compound, symmetry, case, measured, functional, remark, result
triclinic C6H4F4I2N2, No. 2, -, "a = 6.254, b = 6.44, c = 7.507 Å (single crystal, 180 K, single-crystal X-ray diffraction, on the paper's own axes)", HSE06+D3, -, lattice constant a 6.203 Å; lattice constant b 6.632 Å; lattice constant c 7.398 Å; density 2.634 g/cm³; mean distance to the nearest neighbour 1.320 Å
tetragonal Pb5Bi2OSe, No. 123, -, -, MACE-MPA-0 (machine-learned potential), -, formation energy -0.28 eV/atom
trigonal Fe2Al3, No. 164, -, -, DFT (PBEsol), not the ground state, net magnetic moment 0.65 μB/atom
monoclinic Zr4RhPdP2, No. 6, -, -, hybrid DFT (HSE06), doubtful: it includes the strain energy of another functional's geometry, formation energy -1.19 eV/atom
tetragonal Bi2O2Te (bismuth oxytelluride), No. 139, under biaxial strain of +2.4% in the (100) plane, -, r2SCAN+SOC, -, density of states within about 0.2 eV of the Fermi level 0.067 states/eV per atom
VF4, P21/c, spins alternating (001) planes, -, r2SCAN+D3(BJ), doubtful, lattice constant a 5.206 Å; lattice constant b 4.969 Å
tetragonal Cu6AlGe, No. 123, -, -, HISS, without LO-TO splitting, highest zone-center phonon frequency 275 cm-1
monoclinic Co2NiAg, No. 11, -, -, hybrid DFT (HSE06), doubtful: the cell isn't fully relaxed, formation energy 0.09 eV/atom
antiperovskite Ba3SnO, Pm-3m, -, -, DFT (r2SCAN), -, formation energy -1.64 eV/atom
Sr2Zn4Ga3Sn, P-4m2, -, -, PET-MAD-S 1.6 (machine-learned potential), -, shear modulus (Hill average) 30.69 GPa; Young's modulus (Hill average) 77.48 GPa; elastic constant C11 95.52 GPa; elastic constant C12 21.09 GPa; elastic constant C13 41.30 GPa; elastic constant C33 92.83 GPa
Y3SiN, Cmcm, -1% biaxial strain in the (001) plane, -, PET-OMat-S (machine-learned potential), -, "energy relative to the unstrained cell 1.646 meV/atom; mean in-plane stress, positive in tension -1.236 GPa"
rhombohedral C3H12AlN, No. 160, under an applied pressure of 3 GPa, -, HSE06+D3, -, computed smallest direct gap 6.818 eV